Computed values

- monoclinic Al6NiTi (space group C2): r²SCAN+rVV10 cell volume per atom 14.7 Å³/atom
- tetragonal CrNbN (space group P4/nmm): MACE-MPA-0 (machine-learned potential) cell volume per atom 11.3 Å³/atom; vs experiment: volume = 11.36 Å³/atom (diffraction)
- tetragonal Al4Ni2PtIr (space group I4mm), -1.5% uniaxial strain along [110]: MACE-MPA-0 (machine-learned potential) cell volume per atom 13.3 Å³/atom
- orthorhombic CuSiP2 (space group Ima2): SG4 cell volume per atom 17.3 Å³/atom
- MgNi2Ga (space group P42/mmc): r²SCAN+rVV10 cell volume per atom 12.6 Å³/atom
- tetragonal Hg2PoTe (space group P4/mmm), +2% uniaxial strain along [110]: HSE06 cell volume per atom 29.5 Å³/atom
- tetragonal AgMg2EuSi (space group I4mm): r2SCAN cell volume per atom 22.5 Å³/atom
- α-molybdenum monoboride, -4.5% uniaxial strain along [001]: MACE-MPA-0 (machine-learned potential) cell volume per atom 10.2 Å³/atom; vs experiment: unstrained MoB (I41/amd): volume = 10.23 Å³/atom (diffraction)
- tetragonal AgGdMg2 (space group I4/mmm): PET-OMat-S (machine-learned potential) cell volume per atom 22.2 Å³/atom
- monoclinic FeCaSrN2 (space group C2/m), -0.75% uniaxial strain along [100]: PET-OMat-S (machine-learned potential) cell volume per atom 17.5 Å³/atom
- L12 titanium trialuminide, -3% uniaxial strain along [110]: PBEsol cell volume per atom 15.1 Å³/atom
- cubic Ru6Zr2C (space group Fm-3m): PET-MAD-S 1.6 (machine-learned potential) cell volume per atom 14.2 Å³/atom